Computed values

DFT-r2SCAN gives Pb2BiSbSe5 in Cm a minimum optical phonon frequency ω_min at the Γ point (imaginary modes negative) of -75.86 cm-1.

MACE-MPA-0 (machine-learned potential) gives ZrSrAs2O8 in C2/m an elastic-constant Debye temperature T_D of 376.0 K.

DFT-PBEsol gives AgCs3Te in P63/m an average volume per atom of 46.3 Å³ per atom.

DFT-HSE06 predicts that HgSb2Se2Cl2 in C2/m has a calculated smallest direct gap of 1.454 eV.

DFT-PBEsol gives ordered Mg0.5Cd0.5S in P3m1 (-1% uniaxial strain along [1-100]) a minimum optical phonon frequency ω_min at the Γ point (imaginary modes negative) of 59.45 cm-1.

DFT-HSE06 gives TiCu2Ag2S4 in I-42m a minimum optical phonon frequency ω_min at the Γ point (imaginary modes negative) of 49.79 cm-1.

DFT-HSE06 gives Hf2OS in P63/mmc a calculated energy gap of 0.00 eV.

GFN1-xTB (tight binding) predicts that BeTe in P42/mnm (+2% uniaxial strain along [110]) has a strain energy of 3.150 meV per atom and a uniaxial tensile stress (negative in compression) of 2.234 GPa.

DFT-r2SCAN gives AlYGe in P-6m2 (remark: doubtful) a ħω_p,ab of 2.296 eV and a (ρλ)_c of 47.65 10⁻¹⁶ Ω m².

DFT-HSE06 gives ordered Cs0.5K0.5LiSnS2 in Cm a calculated energy gap of 2.11 eV.

DFT-r2SCAN gives ordered Cs0.25Rb0.25Li0.5Br in Amm2 a formation energy of -1.98 eV atom⁻¹.

optB86b-vdW gives PdNiRh4La2B2 in I4/mmm (+1.5% uniaxial strain along [001]) a DOS near E_F (about ±0.2 eV) of 0.205 states/eV per atom.

AFQMC gives AlAuS2 in P3m1 a cohesive energy per atom of 4.016 eV atom⁻¹.

DFT (LDA) predicts that CaLaCoNi in Amm2 has an average volume per atom of 20.0 Å³ per atom.

TASK gives Sn2HfO6 in P-31m a calculated smallest direct gap of 4.705 eV.

GFN1-xTB (tight binding) predicts that Co3Si in P63/mmc (-1.2% uniaxial strain along [0001]) has a minimum optical phonon frequency ω_min at the Γ point (imaginary modes negative) of 96.64 cm-1.

SevenNet-0 (machine-learned potential) gives W3Ta2C5 in P-6m2 (remark: without LO-TO splitting) an ω_max(Γ) of 641 cm-1.

PBE0 predicts that Mg5CaAs4 in P-3m1 has a calculated smallest direct gap of 2.632 eV.

HSE03 predicts that CoRuHf4 in I422 has a DOS near E_F (about ±0.2 eV) of 0.688 states/eV per atom.

PET-OMAD-S (machine-learned potential) predicts that D022 TaPd3 in I4/mmm has an average volume per atom of 14.9 Å³ per atom. Experimentally, it has a volume of 15.01 Å³/atom (diffraction).

DFT (LDA) gives Au4Nb in I4/m a DOS near E_F (about ±0.2 eV) of 0.916 states/eV per atom.

PET-OMAD-S (machine-learned potential) gives HfCuIn in Immm (remark: without LO-TO splitting) an ω_max(Γ) of 213 cm-1.

MACE-MPA-0 (machine-learned potential) predicts that Sn3C2Ge in Imm2 has a bulk modulus of 92 GPa.

DFT (LDA) predicts that MgHg2PbTe4 in I-4 has a bulk modulus of 45 GPa.